At the PET-MAD-S 1.6 (machine-learned potential) level, monoclinic Sn2Cd4Se3S5 (Pm, monoclinic) shows a VRH shear modulus G of 13.00 GPa, an aggregate Young's modulus Y (VRH) of 33.92 GPa, a highest Gamma-point phonon wavenumber of the calculated cell of 336.6 cm⁻¹, a Cd2SnSe4–Cd2SnS4 mixing energy (I-42m endmembers as reference) of 1.822 meV/atom, a Poisson's ratio νH in the Hill approximation of 0.305 and an aggregate compressional wave velocity VP of 3.168 km/s.
At the MACE-MPA-0 (machine-learned potential) level, La2Rh2In3 (C2/m) shows a VRH shear modulus G of 24.47 GPa, an aggregate Young's modulus Y (VRH) of 65.86 GPa, a Poisson's ratio νH in the Hill approximation of 0.346, an aggregate compressional wave velocity VP of 3.544 km/s, an aggregate shear-wave velocity VS of 1.721 km/s and a θD^el of 200.2 K.
At the PET-OMat-S (machine-learned potential) level, tetragonal platinum gallium silicide (PtGaSi) (P4/nmm, tetragonal) shows a VRH shear modulus G of 15.41 GPa, an aggregate Young's modulus Y (VRH) of 44.11 GPa, a single-crystal elastic constant C11 of 120.1 GPa, a single-crystal elastic constant C12 of 98.68 GPa, a single-crystal elastic constant C13 of 99.76 GPa and a single-crystal elastic constant C33 of 120.5 GPa.
At the PET-OMat-S (machine-learned potential) level, orthorhombic Mo2W2PdPt7 intermetallic (Pmm2, orthorhombic) shows a VRH shear modulus G of 116.7 GPa, an aggregate Young's modulus Y (VRH) of 305.1 GPa, a highest Gamma-point phonon wavenumber of the calculated cell of 201.1 cm⁻¹, a MoWPt4–MoWPd4 mixing energy (Pmmn endmembers as reference) of -4.284 meV/atom, a Poisson's ratio νH in the Hill approximation of 0.307 and an aggregate compressional wave velocity VP of 4.788 km/s.
According to rev-vdW-DF2, YLuCl2Br4 (C2) has a VRH shear modulus G of 5.97 GPa, an aggregate Young's modulus Y (VRH) of 15.34 GPa, a highest Gamma-point phonon wavenumber of the calculated cell of 252.2 cm⁻¹, an YClBr2–LuClBr2 mixing energy (C2/m endmembers as reference) of 0.078 meV/atom and a Poisson's ratio νH in the Hill approximation of 0.284.
According to PET-OMat-S (machine-learned potential), rhombohedral Co2AgCu intermetallic (R-3m, rhombohedral) has a VRH shear modulus G of 53.85 GPa, an aggregate Young's modulus Y (VRH) of 143.6 GPa, a single-crystal elastic constant C11 of 253.2 GPa, a single-crystal elastic constant C12 of 125.9 GPa, a single-crystal elastic constant C13 of 76.76 GPa and a single-crystal elastic constant C33 of 234.1 GPa.
At the PET-OMAD-S (machine-learned potential) level, monoclinic Sc2Pd3Au4 intermetallic (C2/m, monoclinic) shows a VRH shear modulus G of 56.15 GPa, an aggregate Young's modulus Y (VRH) of 150.2 GPa, a Poisson's ratio νH in the Hill approximation of 0.337, an aggregate compressional wave velocity VP of 4.117 km/s, an aggregate shear-wave velocity VS of 2.041 km/s and a θD^el of 268.5 K.
At the PET-OMat-S (machine-learned potential) level, In2PSb (P-3m1) shows a VRH shear modulus G of 13.19 GPa, an aggregate Young's modulus Y (VRH) of 36.41 GPa, a single-crystal elastic constant C11 of 65.34 GPa, a single-crystal elastic constant C12 of 48.83 GPa, a single-crystal elastic constant C13 of 39.32 GPa and a single-crystal elastic constant C33 of 69.00 GPa.
At the GGA-PBEsol level, AgSeF5 (Cc) shows a VRH shear modulus G of 3.70 GPa, an aggregate Young's modulus Y (VRH) of 9.58 GPa and a Poisson's ratio νH in the Hill approximation of 0.295.
At the r²SCAN level, tetragonal Rh4CoGa5 intermetallic (P4/mmm, tetragonal) (remark: doubtful) shows a VRH shear modulus G of 81.57 GPa, an aggregate Young's modulus Y (VRH) of 215.1 GPa, a single-crystal elastic constant C11 of 305.3 GPa, a single-crystal elastic constant C12 of 143.8 GPa, a single-crystal elastic constant C13 of 152.5 GPa and a single-crystal elastic constant C33 of 267.8 GPa.
According to GGA-PBEsol, monoclinic MgGeN2 (P21/c, monoclinic) has a VRH shear modulus G of 66.88 GPa, an aggregate Young's modulus Y (VRH) of 173.2 GPa, a Poisson's ratio νH in the Hill approximation of 0.295, an aggregate compressional wave velocity VP of 7.412 km/s and an aggregate shear-wave velocity VS of 3.999 km/s.
According to MACE-MPA-0 (machine-learned potential), triclinic Sc5LuSe4S4 (P-1, triclinic) has a VRH shear modulus G of 40.97 GPa, an aggregate Young's modulus Y (VRH) of 98.55 GPa, a highest Gamma-point phonon wavenumber of the calculated cell of 295.4 cm⁻¹, a Sc3Se2S2–Lu3Se2S2 mixing energy (C2/m endmembers as reference) of 0.022 meV/atom, a Poisson's ratio νH in the Hill approximation of 0.203 and an aggregate compressional wave velocity VP of 4.893 km/s.
At the MACE-MPA-0 (machine-learned potential) level, orthorhombic Fe4La2AsPN2 (Amm2, orthorhombic) shows a VRH shear modulus G of 50.53 GPa, an aggregate Young's modulus Y (VRH) of 127.4 GPa, a highest Gamma-point phonon wavenumber of the calculated cell of 439.1 cm⁻¹, a Poisson's ratio νH in the Hill approximation of 0.261, an aggregate compressional wave velocity VP of 4.554 km/s and an aggregate shear-wave velocity VS of 2.591 km/s.
According to PET-MAD-S 1.6 (machine-learned potential), tetragonal Ti5CN4 (I4/mmm, tetragonal) has a VRH shear modulus G of 161.4 GPa, an aggregate Young's modulus Y (VRH) of 398.3 GPa, a single-crystal elastic constant C11 of 450.8 GPa, a single-crystal elastic constant C12 of 193.5 GPa, a single-crystal elastic constant C13 of 105.5 GPa and a single-crystal elastic constant C33 of 534.0 GPa. Measurements on Ti5CN4 (alloy, Fm-3m) find a Young's modulus of 451 GPa (298 K, sound velocity).
According to PET-MAD-S 1.6 (machine-learned potential), tetragonal BaPd3Ga4 intermetallic (P4/mmm, tetragonal) has a VRH shear modulus G of 20.86 GPa, an aggregate Young's modulus Y (VRH) of 57.51 GPa, a single-crystal elastic constant C11 of 116.3 GPa, a single-crystal elastic constant C12 of 48.15 GPa, a single-crystal elastic constant C13 of 67.33 GPa and a single-crystal elastic constant C33 of 114.0 GPa.
According to GGA-PBEsol, tetragonal SrY4Rh5 intermetallic (P4/mmm, tetragonal) has a VRH shear modulus G of 32.63 GPa, an aggregate Young's modulus Y (VRH) of 88.44 GPa, a single-crystal elastic constant C11 of 138.2 GPa, a single-crystal elastic constant C12 of 84.88 GPa, a single-crystal elastic constant C13 of 81.57 GPa and a single-crystal elastic constant C33 of 142.6 GPa.
According to MACE-MPA-0 (machine-learned potential), triclinic In4Ag4TeSe7 (P1, triclinic) has a VRH shear modulus G of 10.49 GPa, an aggregate Young's modulus Y (VRH) of 28.68 GPa, a highest Gamma-point phonon wavenumber of the calculated cell of 205.2 cm⁻¹, an AgInTe2–AgInSe2 mixing energy (P21 endmembers as reference) of -0.875 meV/atom, a Poisson's ratio νH in the Hill approximation of 0.367 and an aggregate compressional wave velocity VP of 3.032 km/s.
According to SevenNet-0 (machine-learned potential), trigonal Co10NiCu intermetallic (P3m1, trigonal) has a VRH shear modulus G of 58.24 GPa, an aggregate Young's modulus Y (VRH) of 154.5 GPa, a single-crystal elastic constant C11 of 249.3 GPa, a single-crystal elastic constant C12 of 132.9 GPa, a single-crystal elastic constant C13 of 74.54 GPa and a single-crystal elastic constant C33 of 274.3 GPa.
At the PET-OMAD-S (machine-learned potential) level, triclinic BiSn2Zn2AsSb2 (P1, triclinic) shows a VRH shear modulus G of 19.80 GPa, an aggregate Young's modulus Y (VRH) of 51.91 GPa, a highest Gamma-point phonon wavenumber of the calculated cell of 229.0 cm⁻¹, a ZnSnAsSb–ZnSnBiSb mixing energy (Cc endmembers as reference) of 6.301 meV/atom, a Poisson's ratio νH in the Hill approximation of 0.311 and an aggregate compressional wave velocity VP of 3.410 km/s.
At the PET-OMat-S (machine-learned potential) level, Hf4MnFe3 (P4/mmm) shows a VRH shear modulus G of 78.37 GPa, an aggregate Young's modulus Y (VRH) of 203.2 GPa, a single-crystal elastic constant C11 of 323.1 GPa, a single-crystal elastic constant C12 of 91.16 GPa, a single-crystal elastic constant C13 of 87.14 GPa and a single-crystal elastic constant C33 of 320.1 GPa.
At the GGA-PBEsol level, Al4Sb3P (P-43m) shows a VRH shear modulus G of 31.85 GPa, an aggregate Young's modulus Y (VRH) of 81.21 GPa, a highest Gamma-point phonon wavenumber of the calculated cell of 362.9 cm⁻¹, an AlP–AlSb mixing energy (F-43m endmembers as reference) of 47.25 meV/atom, a Poisson's ratio νH in the Hill approximation of 0.275 and an empirically estimated Vickers hardness of 4.809 GPa.
At the EAM (force field) level, tetragonal ZrPd5Ag2 intermetallic (I4/mmm, tetragonal) shows a VRH shear modulus G of 30.83 GPa, an aggregate Young's modulus Y (VRH) of 85.79 GPa, a single-crystal elastic constant C11 of 150.7 GPa, a single-crystal elastic constant C12 of 122.9 GPa, a single-crystal elastic constant C13 of 121.6 GPa and a single-crystal elastic constant C33 of 150.9 GPa.
According to HSE, cubic Rb3SF (Pm-3m, cubic) has a VRH shear modulus G of 12.15 GPa, an aggregate Young's modulus Y (VRH) of 30.71 GPa, a single-crystal elastic constant C11 of 50.10 GPa, a single-crystal elastic constant C12 of 7.37 GPa, a single-crystal elastic constant C44 of 8.18 GPa and a Poisson's ratio νH in the Hill approximation of 0.263.
According to PET-MAD-S 1.6 (machine-learned potential), monoclinic Y2Cu3Ga2 intermetallic (C2/m, monoclinic) has a VRH shear modulus G of 31.79 GPa, an aggregate Young's modulus Y (VRH) of 84.27 GPa, a Poisson's ratio νH in the Hill approximation of 0.325, an aggregate compressional wave velocity VP of 4.259 km/s, an aggregate shear-wave velocity VS of 2.168 km/s and a θD^el of 277.0 K.